Compound	Space group	Case	Theory	Remark	Result	expt.
Sn3Ge3STe5	P1	neutral Sn vacancy (next to 6 Te), 24-atom cell	hybrid DFT (HSE06)	-	theoretical widest DOS gap near the Fermi level EF 0.473 eV; theoretical energy gap between occupied and unoccupied states 0.000 eV	-
MgV2O6	C2/m	H dopant on an O site (H(O)) (2-fold site), 1 in 36	hybrid DFT (HSE06)	doubtful: this method may have relaxed the cell to another structure than the given one	theoretical widest DOS gap near the Fermi level EF 2.502 eV; theoretical energy gap between occupied and unoccupied states 2.502 eV	-
stannite Cu2CdSnS4	-	Ge dopant on a Cd site (Ge(Cd)), 1 in 4	PBE0	-	theoretical widest DOS gap near the Fermi level EF 1.435 eV; theoretical energy gap between occupied and unoccupied states 1.435 eV	undoped Cu2CdSnS4 (stannite, I-42m): band gap = 1.24 eV (300 K, direct, average or recommended value)
RbAuC2	P4/mmm	-	hybrid DFT (HSE06)	-	theoretical widest DOS gap near the Fermi level EF 3.069 eV; theoretical energy gap between occupied and unoccupied states 3.069 eV	-
cubic ZnO2	-	-	optB86b-vdW	-	theoretical widest DOS gap near the Fermi level EF 2.305 eV; theoretical energy gap between occupied and unoccupied states 2.305 eV	ZnO2 (Pa-3): band gap = 4.6 eV (nanostructure, optical absorption)
vacancy-ordered double perovskite Rb2HfCl6	-	-	DD-PBE0	-	theoretical widest DOS gap near the Fermi level EF 7.138 eV; theoretical energy gap between occupied and unoccupied states 7.138 eV	-
Gd3Au3Bi4	I-43d	-	DFT (r2SCAN)	-	theoretical widest DOS gap near the Fermi level EF 0.415 eV; theoretical energy gap between occupied and unoccupied states 0.415 eV	-
GeS2	I-42d	-	hybrid DFT (HSE06)	-	theoretical widest DOS gap near the Fermi level EF 3.702 eV; theoretical energy gap between occupied and unoccupied states 3.702 eV	GeS2 (amorphous): optical gap = 3.07 eV
ScAlO3 perovskite	-	Ba dopant on a Sc site (Ba(Sc)), 1 in 8	HISS	-	theoretical widest DOS gap near the Fermi level EF 5.744 eV; theoretical energy gap between occupied and unoccupied states 0.769 eV; net μ_spin per cell 1 Bohr magnetons; max. atomic spin moment ms 0.319 Bohr magnetons	-
thortveitite-type Mn2P2O7	C2/m	Bi dopant on a Mn site (Bi(Mn)), 1 in 8	hybrid DFT (HSE06)	not the ground state	theoretical widest DOS gap near the Fermi level EF 1.879 eV; theoretical energy gap between occupied and unoccupied states 1.879 eV; net μ_spin per cell 36 Bohr magnetons; max. atomic spin moment ms 4.501 Bohr magnetons	-
AlN	-	Sb dopant on an Al site (Sb(Al)), 1 in 36	DFT (PBEsol)	-	theoretical widest DOS gap near the Fermi level EF 2.067 eV; theoretical energy gap between occupied and unoccupied states 2.067 eV	undoped AlN (adamantine, P63mc): band gap = 6.2 eV (300 K)
Sr3YRhO6	R-3c	Mn dopant on a Rh site (Mn(Rh)), 1 in 4	hybrid DFT (HSE06)	-	theoretical widest DOS gap near the Fermi level EF 3.090 eV; theoretical energy gap between occupied and unoccupied states 3.090 eV; net μ_spin per cell 4 Bohr magnetons; max. atomic spin moment ms 3.493 Bohr magnetons	-
wurtz-stannite MgCu2SiSe4	-	Mn dopant on a Cu site (Mn(Cu)), 1 in 8	RS-DDH	doubtful: the moment doesn't fit the electron count, so bands are partly filled on this k-mesh	theoretical widest DOS gap near the Fermi level EF 1.542 eV; theoretical energy gap between occupied and unoccupied states 0.000 eV; net μ_spin per cell 4.25 Bohr magnetons; max. atomic spin moment ms 4.226 Bohr magnetons	-
In3AlN4	Pm	-	hybrid DFT (HSE06)	-	theoretical widest DOS gap near the Fermi level EF 1.367 eV; theoretical energy gap between occupied and unoccupied states 1.367 eV	-
Ge2SSe	P3m1	neutral Se vacancy (V(Se)) (site 3 of 3), 48-atom cell	hybrid DFT (HSE06)	-	theoretical widest DOS gap near the Fermi level EF 0.481 eV; theoretical energy gap between occupied and unoccupied states 0.481 eV	undoped Ge2SSe (alloy, Pnma): band gap = 1.28 eV (optical absorption)
Li2BaMnV2O8	P-3	neutral Li vacancy (Vac(Li)), 42-atom cell	hybrid DFT (HSE06)	-	theoretical widest DOS gap near the Fermi level EF 2.560 eV; theoretical energy gap between occupied and unoccupied states 0.178 eV; net μ_spin per cell 14 Bohr magnetons; max. atomic spin moment ms 4.090 Bohr magnetons	-
InSnI3	Cmcm	Te dopant on an I site (Te(I)) (site 2 of 2), 1 in 18	DFT (PBEsol)	-	theoretical widest DOS gap near the Fermi level EF 1.239 eV; theoretical energy gap between occupied and unoccupied states 0.000 eV	-
K2ZnSi2O6	C2221	-	DD-r2SCANH	-	theoretical widest DOS gap near the Fermi level EF 8.318 eV; theoretical energy gap between occupied and unoccupied states 8.318 eV	-
MgCdZn8Te10	P1	neutral H interstitial, 40-atom cell	WC	doubtful	theoretical widest DOS gap near the Fermi level EF 0.790 eV	-
beta-Si3N4	P63/m	Be substituting for Si, 1 in 18	r2SCAN-L	doubtful: the moment doesn't fit the electron count, so bands are partly filled on this k-mesh	theoretical widest DOS gap near the Fermi level EF 4.327 eV; theoretical energy gap between occupied and unoccupied states 0.000 eV	undoped Si3N4 (amorphous): band gap = 5.0 eV (298 K)
Ni2SiO4	Fd-3m	Hf dopant on a Ni site (Hf(Ni)), 1 in 8	vdW-DF	-	theoretical widest DOS gap near the Fermi level EF 0.584 eV; theoretical energy gap between occupied and unoccupied states 0.000 eV	-
La3LuO6	Pm	-	DFT (PBEsol)	-	theoretical widest DOS gap near the Fermi level EF 3.717 eV; theoretical energy gap between occupied and unoccupied states 3.717 eV	-
MnPt3O8	-	atomically thin sheet	HISS	-	theoretical widest DOS gap near the Fermi level EF 3.526 eV; theoretical energy gap between occupied and unoccupied states 3.526 eV; max. atomic spin moment ms 2.948 Bohr magnetons	-
RbYIn2Cl6	R3	neutral interstitial H atom (H(i)), 30-atom cell	hybrid DFT (HSE06)	-	theoretical widest DOS gap near the Fermi level EF 1.954 eV; theoretical energy gap between occupied and unoccupied states 1.149 eV; net μ_spin per cell 1 Bohr magnetons; max. atomic spin moment ms 0.164 Bohr magnetons	-
Cd5STe4	Cm	As dopant on a Te site (As(Te)) (site 4 of 4), 1 in 12	hybrid DFT (HSE06)	-	theoretical widest DOS gap near the Fermi level EF 1.254 eV; theoretical energy gap between occupied and unoccupied states 0.000 eV	-
SrAl2Te4	I422	-	TASK	-	theoretical widest DOS gap near the Fermi level EF 2.862 eV; theoretical energy gap between occupied and unoccupied states 2.862 eV	-
LiAgAl2Se4	I-4	neutral Ag-on-Al antisite defect (Ag(Al)) (site 1 of 2), 32-atom cell	hybrid DFT (HSE06)	-	theoretical widest DOS gap near the Fermi level EF 2.379 eV; theoretical energy gap between occupied and unoccupied states 0.000 eV; net μ_spin per cell 2 Bohr magnetons; max. atomic spin moment ms 0.231 Bohr magnetons	-
Hf4S3Se5	Pm	neutral Se vacancy (V(Se)) (site 2 of 5), 24-atom cell	HSE06+D3(BJ)	doubtful: the moment doesn't fit the electron count, so bands are partly filled on this k-mesh	theoretical widest DOS gap near the Fermi level EF 0.439 eV; theoretical energy gap between occupied and unoccupied states 0.000 eV; net μ_spin per cell 1.5 Bohr magnetons; max. atomic spin moment ms 0.207 Bohr magnetons	-
wolframite-type MgMoO4	-	Ga dopant on a Mg site (Ga(Mg)), 1 in 4	hybrid DFT (HSE06)	-	theoretical widest DOS gap near the Fermi level EF 2.669 eV; theoretical energy gap between occupied and unoccupied states 0.796 eV; net μ_spin per cell 1 Bohr magnetons; max. atomic spin moment ms 0.718 Bohr magnetons	MgMoO4 (C2/m): optical gap = 4.97 eV (the energy at which the edge's Urbach tails converge, from 100 to 500 K, by optical absorption, on a single crystal)
InSb3S2Te4	P1	-	MVS	-	theoretical widest DOS gap near the Fermi level EF 0.625 eV; theoretical energy gap between occupied and unoccupied states 0.625 eV	-
Rb2AgTaS4	P-1	P dopant on a S site (P(S)), 1 in 16	DD-r2SCANH	doubtful	theoretical widest DOS gap near the Fermi level EF 2.544 eV	-
FeSeO3F	P21/c	-	DD-RSH-CAM	not the ground state	theoretical widest DOS gap near the Fermi level EF 5.500 eV; theoretical energy gap between occupied and unoccupied states 5.500 eV; max. atomic spin moment ms 4.467 Bohr magnetons	-